Calculated properties

Task: estimate the HSEsol result for Zr4V5 (space group I4/mmm) (no spin).
Answer: density of states within about 0.4 eV of the Fermi level 1.101 states/eV per atom

Task: estimate the PBEsol result for AsGaCl6 (space group R-3, #148) (remark: without LO-TO splitting).
Answer: top optical phonon 307 cm⁻¹

Task: estimate the PBEsol result for the La-Cu-Pd compound La3Cu7Pd2 (space group R-3m, #166).
Answer: density of states within about 0.4 eV of the Fermi level 0.579 states/eV per atom, shear modulus (Hill average) 33.51 GPa, Young's modulus (Hill average) 90.91 GPa, elastic constant C11 156.2 GPa, elastic constant C12 86.22 GPa and elastic constant C13 74.53 GPa

When C3H12GaN (R3m) is measured, the volume is 9.78 Å³/atom (150 K, diffraction).
Task: estimate the HSE06+D3(BJ) result for C3H12GaN (space group R3m, #160).
Answer: volume 9 Å³ per atom

Q: What does PBEsol give for Cu3In2Sn (space group Amm2)?
A: The volume is 18 Å³ per atom.

When NbCo2Al (Fm-3m) at ambient pressure is measured, the ordered moment is 0.67 μB (for Co).
Q: What does PBEsol+SOC give for L21 NbCo2Al (P = 8 GPa)?
A: The density of states within about 0.2 eV of the Fermi level is 0.442 states/eV per atom, the largest spin moment on one atom is 0.964 μB and the largest orbital moment on one atom, in size is 0.033 μB.

Q: What does r2SCAN+rVV10 give for Pt2NiRu3 (space group R3m)?
A: The energy of formation is 0.6 eV per atom.

Task: estimate the HSE12 result for VBr2Cl (space group Ama2, #40).
Answer: calculated band gap 2.4 eV

Q: What does PBEsol give for Y3GaO6 (yttrium gallium oxide) (space group Cmc21, #36) (uniaxial strain ∥ [100]: +0.8%) (remark: doubtful)?
A: The hole mass (harmonic mean over directions) is 1.817 m_e.

Task: estimate the LDA+U result for FeGe2F6 (space group P-1) (-3% biaxial strain in the (001) plane).
Answer: largest spin moment on one atom 3.636 μB

Experiment gives TiTe2 (P-3m1) a formation enthalpy of -50.9 kcal/mol.
Q: What does r2SCAN+rVV10 give for TiTe2 (space group P63mc)?
A: The energy of formation is -0.8 eV per atom.

Q: What does HSE06 give for RbLaSe2 (rubidium lanthanum selenide) (space group R-3m, #166) (fixed RbLaS2 cell)?
A: The calculated smallest direct gap is 3.196 eV, the shear modulus (Hill average) is 25.31 GPa, the Young's modulus (Hill average) is 65.74 GPa, the elastic constant C11 is 91.76 GPa, the elastic constant C12 is 33.36 GPa and the elastic constant C13 is 40.82 GPa.